Simulation summary

Formula, Space group, System, Theory, Result, measured
anti-rutile Ti2N, -, -, r2SCAN meta-GGA, "DOS near EF (about ±0.2 eV) 0.453 states/eV per atom; Drude plasma energy ħω_p averaged over directions 3.913 eV; intraband plasma energy for polarisation parallel to the basal plane 3.086 eV; ħω_p,c 5.184 eV; ρ0λ averaged over transport directions 13.05 10⁻¹⁶ Ω m²; product of resistivity and electron mean free path in the ab plane 21.13 10⁻¹⁶ Ω m²", -
fcc Al, -, pressure: 20 GPa, GGA-PBEsol, DOS near EF (about ±0.2 eV) 0.332 states/eV per atom; ⟨vF⟩ 14.85 10⁵ m/s; Drude plasma energy ħω_p averaged over directions 12.41 eV; ρ0λ averaged over transport directions 5.214 10⁻¹⁶ Ω m², "Al (Fm-3m) at ambient pressure: plasma energy = 14.98 eV, product of resistivity and mean free path = 7.6 10⁻¹⁶ Ω m² (single crystal, by Fuchs' model, residual resistivity against thickness)"
body-centered cubic Mo, -, strained +0.75% in shear between [110] and [001], GGA-PBEsol, DOS near EF (about ±0.2 eV) 0.621 states/eV per atom; ⟨vF⟩ 8.055 10⁵ m/s; Drude plasma energy ħω_p averaged over directions 8.855 eV; ρ0λ averaged over transport directions 5.842 10⁻¹⁶ Ω m²; E_strain 0.312 meV atom⁻¹; shear component of the stress tensor 0.869 GPa, "Mo (Im-3m): product of resistivity and mean free path = 7.7 10⁻¹⁶ Ω m² (film, 295 K, by Fuchs' model, Fuchs-Sondheimer fit of resistivity against thickness); unstrained Mo (Im-3m): plasma energy = 7.5 eV"
rock-salt HfN, -, pressure: 5 GPa, r2SCAN meta-GGA, DOS near EF (about ±0.2 eV) 0.292 states/eV per atom; ⟨vF⟩ 11.34 10⁵ m/s; Drude plasma energy ħω_p averaged over directions 9.472 eV; ρ0λ averaged over transport directions 6.506 10⁻¹⁶ Ω m², "HfN (Fm-3m): plasma energy = 8.01 eV (film, 295 K, Drude-Lorentz fit to published optical spectra)"
IrPtAg2, "P4/mmm, No. 123", -, revTPSS, DOS near EF (about ±0.2 eV) 1.013 states/eV per atom; ⟨vF⟩ 3.989 10⁵ m/s; spin polarization P close to the Fermi level -14.22 %; highest spin moment of any atom 0.617 μB; Drude plasma energy ħω_p averaged over directions 6.574 eV; intraband plasma energy for polarisation parallel to the basal plane 7.432 eV, -
K2WCl6, "Fm-3m, No. 225", -, GGA-PBEsol, DOS near EF (about ±0.2 eV) 1.084 states/eV per atom; modulus of rigidity (Hill average) 8.47 GPa; VRH Young's modulus 21.84 GPa; elastic stiffness constant C11 25.14 GPa; elastic stiffness constant C12 13.37 GPa; elastic stiffness constant C44 10.80 GPa, -
rock-salt ScAs, -, (001) plane strained biaxially by +2.4%, WC, "DOS near EF (about ±0.2 eV) 0.138 states/eV per atom; Drude plasma energy ħω_p averaged over directions 2.921 eV; intraband plasma energy for polarisation parallel to the basal plane 2.857 eV; ħω_p,c 3.046 eV; ρ0λ averaged over transport directions 41.17 10⁻¹⁶ Ω m²; product of resistivity and electron mean free path in the ab plane 42.78 10⁻¹⁶ Ω m²", -
MoPt, Pmma, -, DFT-LDA, DOS near EF (about ±0.2 eV) 0.703 states/eV per atom; ⟨vF⟩ 3.840 10⁵ m/s, -
LuAu2, "I4/mmm, No. 139", constrained to the ScAu2 lattice, GGA-PBE, DOS near EF (about ±0.2 eV) 0.310 states/eV per atom; ⟨vF⟩ 7.294 10⁵ m/s, -
LaIn3, Pm-3m, -, DFT-LDA, DOS near EF (about ±0.2 eV) 0.497 states/eV per atom, -
D022-TiGa3, "I4/mmm, No. 139", (001) plane strained biaxially by -0.5%, GGA-PBEsol, "DOS near EF (about ±0.2 eV) 0.345 states/eV per atom; ⟨vF⟩ 5.699 10⁵ m/s; Drude plasma energy ħω_p averaged over directions 4.662 eV; intraband plasma energy for polarisation parallel to the basal plane 4.849 eV; ħω_p,c 4.265 eV; ρ0λ averaged over transport directions 14.50 10⁻¹⁶ Ω m²", -
beta-tin Ge, I41/amd, -, WC, DOS near EF (about ±0.2 eV) 0.386 states/eV per atom; ⟨vF⟩ 13.70 10⁵ m/s, -
Pt2Ga3, "P-3m1, No. 164", -, PW91, DOS near EF (about ±0.2 eV) 0.232 states/eV per atom, -
NiAs-type PtSn, P63/mmc, -, r2SCAN meta-GGA, DOS near EF (about ±0.2 eV) 0.346 states/eV per atom; ⟨vF⟩ 10.34 10⁵ m/s, -
B2 RuAl, Pm-3m, -, GGA-PBEsol, DOS near EF (about ±0.2 eV) 0.778 states/eV per atom; ⟨vF⟩ 5.671 10⁵ m/s; Drude plasma energy ħω_p averaged over directions 7.863 eV; ρ0λ averaged over transport directions 5.534 10⁻¹⁶ Ω m², -
CuAl4, I4/mmm, -, WC, DOS near EF (about ±0.2 eV) 0.346 states/eV per atom, -